Mn$_{2}$Be$_{3}$B$_{2}$ (Cmmm) | r2SCAN | net magnetic moment μ 0.00 μB per atom
SiSeS (P2$_{1}$/c) | r2SCAN | ΔE$_{f}$ -0.64 eV/atom
Ti$_{2}$Sn (P6$_{3}$/mmc) | r²SCAN+DMFT at 600 K with a fixed double counting, paramagnetic | DMFT-calculated electronic gap of the paramagnet 0.0 eV | max. local √⟨m_z²⟩ (DMFT) 1.65 Bohr magnetons | largest long-lived local moment of the paramagnet along a single axis from dynamical mean-field theory 0.19 Bohr magnetons
La$_{3}$Rh$_{2}$In$_{3}$ (C2/m) | r2SCAN | modulus of elasticity in shear 32 GPa | Young's modulus 82 GPa
Ti$_{3}$SbN(031) (Imma) | r2SCAN | surface energy σ 1.53 J/m^2
β′-MoO$_{3}$ | r²SCAN+U | compression modulus 35 GPa
LaYMn$_{4}$Si$_{4}$ (P4/mmm) | r2SCAN | atomic volume 17.7 Å³/atom
NaPtPb$_{2}$(170) (Cmcm) | r2SCAN | workfunction 3.40 eV
Zr$_{2}$Fe$_{3}$Ga (P6$_{3}$/mmc) | r2SCAN | atomic volume 15.2 Å³/atom
ordered Ga$_{0.5}$Al$_{0.5}$Sb (R3m) | r2SCAN | compression modulus 55 GPa
orthorhombic TbCrO$_{3}$ | HSE06 (remark: 4f levels left out) | calculated minimum direct band gap 4.51 eV [expt.: optical gap = 3.27 eV (from a Tauc plot for a direct gap, at an unstated temperature, by diffuse reflectance, on a powder)]
BaMg2RhH8 (P-3m1) | r2SCAN | net magnetic moment μ 0.00 μB per atom
fluoborite (Mg$_{3}$(BO$_{3}$)F$_{3}$) | derived from r²SCAN and from diffusion Monte Carlo on cohesion (with LDA's fixed nodes) | cohesive energy per unit volume from diffusion Monte Carlo 0.535 eV/Å³
Ti$_{4}$TaB$_{6}$ (Amm2) | r2SCAN | calculated band-gap energy 0.00 eV
Ti$_{3}$MoC$_{4}$ (R$\bar{3}$m) | the RPA on the bulk modulus (on r²SCAN's orbitals) | random phase approximation (RPA) bulk modulus B 281 GPa
GaHf$_{3}$N$_{2}$ (P$\bar{6}$m2) | r2SCAN | net magnetic moment μ 0.00 μB per atom